Calculated properties

Q: What does r2SCAN give for tetragonal spinel lithium zinc niobate (P4₃22)?
A: The ΔHf is -2.47 eV atom⁻¹.

Q: What does PBE give for molybdite (molybdenum trioxide) (remark: it relaxed far from the starting structure)?
A: The ΔHf is -1.92 eV atom⁻¹.
Measurements on it find a formation enthalpy of -744.6 kJ/mol (298 K).

Task: estimate the revTPSS result for β-SrCN2 (R-3m).
Answer: ΔHf -0.85 eV atom⁻¹
In experiments on SrCN2 (phase not stated), the formation enthalpy is -72.5 kcal/mol (298 K).

Task: estimate the r2SCAN result for Sc₅Ge₃ (scandium germanide) (P6₃/mcm).
Answer: ΔHf -0.92 eV atom⁻¹

Task: estimate the optB86b-vdW result for scandium chloride (ScCl₃) (R3̄).
Answer: ΔHf -2.36 eV atom⁻¹
In experiments on it, the formation enthalpy is -220.8 kcal/mol (298 K).

Q: What does vdW-DF2 give for Cs2 P2 Se6 Sn1 (P2₁/c)?
A: The ΔHf is -0.61 eV atom⁻¹.

Q: What does rVV10 give for the Cs-Ti-Bi compound CsTi₃Bi₅ (P6/mmm)?
A: The ΔHf is -0.28 eV atom⁻¹.

Q: What does BLYP give for chalcopyrite manganese germanium diphosphide?
A: The ΔHf is -0.14 eV atom⁻¹.

Task: estimate the LDA result for cubic Laves phase ScCo₂.
Answer: ΔHf -0.44 eV atom⁻¹
In the lab, ScCo2 (Fd-3m) shows a formation enthalpy of -97.5 kJ/mol, or -0.337 eV per atom (give or take 0.022, by direct synthesis calorimetry).

Q: What does PBE+D3 give for Co3Al2Si3O12 (Ia-3d) (remark: D3 may have made this false)?
A: The ΔHf is -2.20 eV atom⁻¹.

Task: estimate the SCAN result for Lu₅Ge₃ (lutetium germanide) (P6₃/mcm).
Answer: ΔHf -0.84 eV atom⁻¹
When it is measured, the formation enthalpy is -744.8 kJ/mol (298.15 K).

Q: What does revTPSS give for trinickel tetrasulfide (Ni₃S₄) (Fd3̄m)?
A: The ΔHf is -0.31 eV atom⁻¹.
Measurements on it find a formation enthalpy of -301.2 kJ/mol (298 K).

Task: estimate the SCAN result for WTe2 (Pmn21).
Answer: ΔHf -0.07 eV atom⁻¹
When it is measured, the formation enthalpy is -38 kJ/mol (single crystal, 298.15 K, fluorine combustion calorimetry).

Task: estimate the optB88-vdW result for demicheleite-(Br) (BiSBr) (Pnma).
Answer: ΔHf -0.60 eV atom⁻¹
In the lab, it shows a formation enthalpy of -168 kJ/mol (give or take 0.02, at 298 K, from decomposition pressures).

Q: What does PBEsol give for B1 cadmium oxide?
A: The ΔHf is -1.08 eV atom⁻¹.
In experiments on it, the formation enthalpy is -258.2 kJ/mol (fcc, 298 K).

Task: estimate the r²SCAN+D3 result for niobium pentabromide (NbBr₅) (P1̄).
Answer: ΔHf -1.00 eV atom⁻¹
When NbBr5 (monoclinic) is measured, the formation enthalpy is -556 kJ/mol (298 K).